Computed values

## trigonal Li<sub>2</sub>ZrF<sub>6</sub>
vdW-DF-cx results
formation energy: -3.49 eV/atom

## CaBi2 (Cmcm)
RPBE results
formation energy: -0.51 eV/atom

## In<sub>6</sub>S<sub>7</sub> (P2<sub>1</sub>/m, No. 11)
DFT (LDA) results
formation energy: -0.57 eV/atom

## full-Heusler Ru<sub>2</sub>TiGe
DFT-PBE results
formation energy: -0.68 eV/atom

## anosovite-type Ta<sub>3</sub>N<sub>5</sub>
HSE06, corrected for spin-orbit coupling results
formation energy: -1.14 eV/atom
experiment: formation enthalpy -849.8 kJ/mol (powder, high-temperature oxide melt drop solution calorimetry)

## cubic CsPbCl<sub>3</sub> (Pm-3m, No. 221)
DFT (LDA) results
formation energy: -1.65 eV/atom

## TlBiTe<sub>2</sub> (R-3m, No. 166)
r²SCAN0 results
formation energy: -0.37 eV/atom

## VAu2 (Cmcm)
vdW-DF3-opt2 results
formation energy: -0.04 eV/atom

## NiPS<sub>3</sub> (C2/m, No. 12)
DFT-PBEsol results
formation energy: -0.28 eV/atom

## orthorhombic Ruddlesden–Popper La<sub>4</sub>Ni<sub>3</sub>O<sub>10</sub> (Cmce, No. 64)
BLYP results
formation energy: -2.45 eV/atom

## B3 AlP
DFT-r2SCAN results
formation energy: -0.76 eV/atom
experiment: formation enthalpy -166.5 kJ/mol (single crystal, 298 K)

## ZnWO4 (P2/c)
DFT-PBEsol results
formation energy: -1.99 eV/atom
experiment: formation enthalpy -293 kcal/mol (298 K)

## CdSb-type ZnSb
LAK results
formation energy: -0.09 eV/atom
experiment: formation enthalpy -3.5 kcal/mol (298 K)

## chalcopyrite AgInSe2 (I-42d)
RPBE results
formation energy: -0.42 eV/atom
experiment: formation enthalpy -241.8 kJ/mol

## matlockite-type BiOCl
DFT-HSE06 results
formation energy: -1.23 eV/atom
experiment: formation enthalpy -87.3 kcal/mol (298 K)

## rhodochrosite (manganese carbonate)
BLYP results
formation energy: -1.46 eV/atom
experiment: formation enthalpy -213.9 kcal/mol (crystalline)